Computed values

r2SCAN predicts that RbBr2Cl (P4/mmm) has a calculated bandgap energy of 2.0 eV.
When SrO (Fm-3m) is measured, the band gap is 5.7 eV. GW (G₀W₀@PBE) gives SrO (P63/mmc) a calculated bandgap energy of 4.5 eV.
Measurements on C (diamond, Fd-3m) find a band gap of 5.47 eV. PBE0 gives C (R-3) a calculated bandgap energy of 5.5 eV.
HSE06 gives Ga7P5As2 (R3m) (+3% biaxial strain in the (10-10) plane, other dimensions held) a calculated bandgap energy of 1.3 eV.
PBE predicts that Cd2SiO4 (I4/mmm) (remark: doubtful) has a calculated bandgap energy of 0.4 eV.
In the lab, unstrained TiO2 (rutile, P42/mnm) shows a band gap of 3.0 eV (bulk). HSE06 predicts that rutile TiO2 (P42/mnm) (+1.5% biaxial strain in the (110) plane) has a calculated bandgap energy of 3.4 eV.
Experimentally, unstrained AlP (zincblende, F-43m) has a band gap of 2.43 eV (300 K, indirect). GW (G₀W₀@PBE) predicts that zinc-blende AlP (+2.25% shear strain between [110] and [001]) has a calculated bandgap energy of 2.2 eV.
As measured, YNbO4 (monoclinic fergusonite, C2/c) at ambient pressure has a band gap of 4.55 eV (powder, UV-vis diffuse reflectance). HSE06@PBE predicts that YNbO4 (Cmmm) (at 3 GPa) has a calculated bandgap energy of 4.3 eV.
As measured, CoAl (Pm-3m) has a band gap of 0 eV (metallic, no gap). r²SCAN+rVV10 gives B2 CoAl (Pm-3m) a calculated bandgap energy of 0.0 eV.
HSE06 predicts that ordered Cd0.5Zn0.5O (P-4m2) (+2.4% biaxial strain in the (001) plane) has a calculated bandgap energy of 1.5 eV.
MS2 gives WMoRu5Ir (Amm2) a calculated bandgap energy of 0.0 eV.
HSE06@PBE gives InGaAlP3 (P3m1) a calculated bandgap energy of 1.7 eV.
PBEsol gives orthorhombic Ba2LaCu3O7 (+3% biaxial strain in the (001) plane) a calculated bandgap energy of 0.0 eV.
GLLB-SC predicts that a sheet of CdGeI4 has a calculated bandgap energy of 3.0 eV.
LAK gives SrIn2SbP (P63mc) a calculated bandgap energy of 0.4 eV.
PBEsol gives SbGaS2Te (Imm2) (at 2 GPa) (remark: doubtful: the gap is so narrow that the bands may be crossed or inverted) a calculated bandgap energy of 0.1 eV.
PBEsol predicts that ScCu3In2O6 (C2/m) (-0.8% biaxial strain in the (001) plane) has a calculated bandgap energy of 1.1 eV.
GFN1-xTB (tight binding) gives a free-standing 2D crystal of MoS2 (+1.5% uniaxial strain along a shortest lattice vector) a calculated bandgap energy of 1.2 eV.
Experimentally, Sr2MoO4 (I4/mmm) at ambient pressure has a band gap of 0 eV (a metal, no gap). PBE gives K2NiF4-type Sr2MoO4 (at 6 GPa) a calculated bandgap energy of 0.0 eV.
HSE06@PBE predicts that YAH (YAlO3) has a calculated bandgap energy of 5.4 eV.
r2SCAN gives TiRuNi2Si8 (P2/m) a calculated bandgap energy of 0.0 eV.
PBE predicts that NbMo (Cmmm) (+0.75% shear strain between [010] and [100]) has a calculated bandgap energy of 0.0 eV.
Experimentally, unstrained CaSi2 (Cc type, tetragonal) has a band gap of 0 eV (a metal, no gap). HSE06 predicts that CaSi2 (P4132) (on the lattice of SrSi2) has a calculated bandgap energy of 0.0 eV.
HSE06@PBE gives Cs2AgTaS4 (Fddd) a calculated bandgap energy of 3.7 eV.
LDA predicts that SbBiN2O (Cc) (+3.6% shear strain between [010] and [001]) has a calculated bandgap energy of 0.3 eV.
HSE06 gives ordered Si0.5Ge2.5N4 (Cc) (-0.8% biaxial strain in the (001) plane) a calculated bandgap energy of 4.4 eV.
HSE03 gives SnWO5 (Amm2) a calculated bandgap energy of 1.0 eV.
HSEsol predicts that Rb2SnBr3I3 (Fmm2) has a calculated bandgap energy of 1.2 eV.
When LaLuO3 (perovskite, Pnma) at ambient pressure is measured, the optical gap is 5.6 eV. PBEsol gives LaLuO3 (R-3c) (at 4 GPa) a calculated bandgap energy of 3.8 eV.
PBE predicts that YGaAlN3 (Cm) (+1.5% uniaxial strain along [100]) has a calculated bandgap energy of 2.5 eV.
In the lab, unstrained In2Ge2O7 (C2/m) shows a band gap of 4.43 eV. HSE06@PBE predicts that monoclinic In2Ge2O7 (+0.5% uniaxial strain along [001]) has a calculated bandgap energy of 3.8 eV.
As measured, MoO3 (Pnma) has a band gap of 3.0 eV (orthorhombic layered). LDA gives alpha-MoO3 (Pnma) a calculated bandgap energy of 1.3 eV.